crystal & space group & system & method & incompressibility [GPa] & experiment \\
\hline
Hf2SnSiO8 & I-4m2 & - & SevenNet-0 (machine-learned potential) & 195 & - \\
PbGeSi₁₄ & P4̄2m, tetragonal & - & MACE-MPA-0 (machine-learned potential) & 78 & - \\
MnVSi₂ & P2₁, monoclinic & - & MACE-MPA-0 (machine-learned potential) & 142 & - \\
Ba₃SrSi₈ & R32, rhombohedral & - & PET-OMat-S (machine-learned potential) & 51 & - \\
Mg₂SnSiO₆ & R3, rhombohedral & - & MACE-MPA-0 (machine-learned potential) & 155 & - \\
Mg₂SnO₄ & Pbam, orthorhombic & - & rigid-ion Morse (force field) & 144 & - \\
TaC & F4̄3m, cubic & - & PBE & 230 & TaC (Fm-3m): bulk modulus 330 GPa (298 K, isothermal) \\
Al₅P₂As₃ & R3m, rhombohedral & - & rev-vdW-DF2 & 73 & - \\
BaMgC₂O₆ & R3̄m, rhombohedral & - & MACE-MPA-0 (machine-learned potential) & 68 & BaMgC2O6 (R-3c): bulk modulus 66.2 GPa (single crystal, single-crystal X-ray diffraction in a diamond-anvil cell) \\
RuAl & Pm3̄m, cubic & lattice fixed to that of NiAl & LDA & 389 & unstrained RuAl (Pm-3m): bulk modulus 208 GPa \\
Co₂AgTi & P6̄m2, hexagonal & - & EAM (force field) & 134 & - \\
wurtzite AlN & P63mc & at 10 GPa & PBEsol+D3(BJ) & 247 & AlN (wurtzite, P63mc) at ambient pressure: bulk modulus 210 GPa (300 K) \\
cubic perovskite GeTiO₃ & - & - & PBEsol & 197 & - \\
MgCdZn2O4 & Pmm2 & - & MACE-MPA-0 (machine-learned potential) & 109 & - \\
InAlNSb & P3m1 & - & r²SCAN & 74 & - \\
Sn2CGe & P3m1 & - & PET-OMAD-S (machine-learned potential) & 73 & - \\